{"compound": "monoclinic ordered Zr0.6Hf0.4O2", "space_group": "No. 12", "method": "mBJ", "calculated bandgap [eV]": 4.7}
{"compound": "tetragonal cesium sodium lanthanum chloride", "space_group": "No. 123", "system": "at a pressure of 8 GPa", "method": "LDA", "remark": "doubtful", "direction-averaged hole mass mh (harmonic mean) [m_0]": 3.290}
{"compound": "phosphorus", "system": "2D sheet, biaxially strained in plane by -0.8%", "method": "PBE", "wavenumber of the lowest-lying optical phonon at the Brillouin zone centre (negative if imaginary) [1/cm]": 134.0}
{"compound": "monoclinic barium lanthanum niobium oxide Ba2LaNbO6", "space_group": "No. 12", "system": "biaxially strained by -1% in the (100) plane", "method": "PBEsol", "remark": "doubtful", "direction-averaged hole mass mh (harmonic mean) [m_0]": 1.786}
{"compound": "Mo3Cr3Si2", "space_group": "R32", "system": "-1.5% uniaxial strain along [0001]", "method": "CHGNet 0.3.0 (machine-learned potential)", "total energy per atom referenced to zero strain [meV atom⁻¹]": 1.559, "longitudinal stress in uniaxial tension (+) or compression (−) [GPa]": -2.570}
{"compound": "orthorhombic lead titanium oxide", "space_group": "No. 38", "method": "PBE", "E − E(R3m) [meV atom⁻¹]": -2.69}
{"compound": "tetragonal BInP2", "space_group": "No. 115", "method": "SevenNet-0 (machine-learned potential)", "E_form [eV/atom]": 0.0}
{"compound": "trigonal lithium scandate", "space_group": "No. 156", "system": "keeping the LiAlO2 lattice", "method": "PBEsol", "calculated minimum direct band gap [eV]": 3.749}
{"compound": "fcc copper", "method": "PBE+D3", "remark": "doubtful", "Hill-averaged shear modulus GH [GPa]": 65.20, "aggregate Young's modulus Y (VRH) [GPa]": 172.7, "elastic modulus C11 [GPa]": 213.6, "elastic modulus C12 [GPa]": 139.5, "elastic modulus C44 [GPa]": 95.18, "ν_VRH": 0.325, "expt.": "shear modulus 48.3 GPa (fcc), Young's modulus 130 GPa (soft), C11 168.4 GPa (single crystal, 300 K), C12 122.5 GPa (fcc, single crystal, listed beside 0 K calculations), C44 75.4 GPa (at room temperature, by averaging published measurements, on single crystals), Poisson's ratio 0.34 (fcc, 293 K)"}
{"compound": "hexagonal Ca2H3O6P", "space_group": "No. 189", "method": "r2SCAN", "average ε∞": 2.982, "polarization-averaged long-wavelength refractive index": 1.727}
{"compound": "tetragonal manganese cobalt sulfide MnCoS", "space_group": "No. 129", "method": "PBEsol", "N(E) within ~0.4 eV of EF [states/eV per atom]": 0.719, "spin polarisation near the Fermi level [%]": -10.51, "largest atomic spin magnetic moment [Bohr magnetons]": 3.310}
{"compound": "CuFeOS", "space_group": "Pm", "method": "PBEsol", "first-shell ⟨d⟩ at the Fe site [Å]": 2.190}
{"compound": "ScGaN2", "space_group": "R-3m", "system": "on the lattice of ScInN2", "method": "r2SCAN", "remark": "without LO-TO splitting", "highest Γ-point phonon frequency [1/cm]": 544}
{"compound": "β-quartz silicon dioxide", "system": "under uniaxial strain of -3% in the [1-100] direction", "method": "PBEsol", "calculated minimum direct band gap [eV]": 5.641, "expt.": "unstrained SiO2 (P42/mnm): optical gap 8.75 eV (single crystal, 290 K, optical absorption threshold)"}
{"compound": "TeSiO4", "space_group": "Cmmm", "method": "SevenNet-0 (machine-learned potential)", "wavenumber of the lowest-lying optical phonon at the Brillouin zone centre (negative if imaginary) [1/cm]": -96.48}
{"compound": "HgCd3S3Se", "space_group": "P3m1", "method": "PBE", "bulk modulus B [GPa]": 50}